First-principles data

With DFT (PBE), we obtain for cubic ordered LiI0.75Cl0.25 in Pm-3m, No. 221 a compression modulus of 21 GPa.
Calculations on Y replacing Cd in tetragonal CaCdF4 in P4/mmm, No. 123 (1-in-4 replacement) with DFT (PBE) yield an a-axis length of 3.942 Å, a lattice constant c of 5.552 Å, a mean distance between the dopant and its 8 nearest neighbours of 2.288 Å and an atomic volume change ΔΩ/Ω0 of 3.392 %.
With WC, we obtain for a (10-10) slab of gallium nitride (11.0-Å-thick slab) a CBM depth below vacuum of 4.43 eV. In the lab, it shows an electron affinity of 4.06 eV ((10-10) face, scanning tunnelling spectroscopy in vacuum).
Calculations on P substituting for S (site 1 of 2) in Al4TeSeS2 in P3m1 (1 in 8) with r²SCAN0 yield a calculated largest spacing between adjacent energy levels near the Fermi level of 1.167 eV, a calculated energy separation between the highest filled and lowest empty states of 0.353 eV and a maximum spin magnetic moment on a single atom of 0.231 μB.
With rVV10, we obtain for a two-dimensional (2D) nanosheet of hexagonal WSeTe in P63mc, No. 186 (number of layers: 3) (remark: doubtful) a calculated electronic band gap of 0.17 eV.
Calculations on a (110) slab of half-Heusler lithium zinc nitride (5.2-Å-thick slab) with DFT (PBEsol) yield an average nearest-neighbor distance ⟨dNN⟩ of 2.034 Å, a z_max − z_min of the slab's atomic positions of 3.988 Å and a shortest interatomic distance of 1.960 Å.
With DFT (PBEsol), we obtain for Pb replacing Cu in rhombohedral copper gallium telluride in R3m, No. 160 (1-in-7 replacement) an a-axis length of 4.327 Å, a lattice constant c of 21.02 Å, a mean distance between the dopant and its 4 nearest neighbours of 3.041 Å and an atomic volume change ΔΩ/Ω0 of 5.572 %.
Calculations on Y replacing Hf in cubic HfIr3 in Pm-3m, No. 221 (1-in-8 replacement) with r2SCAN meta-GGA yield a D(E) averaged from about 0.4 eV below to about 0.4 eV above EF of 0.688 states/eV per atom.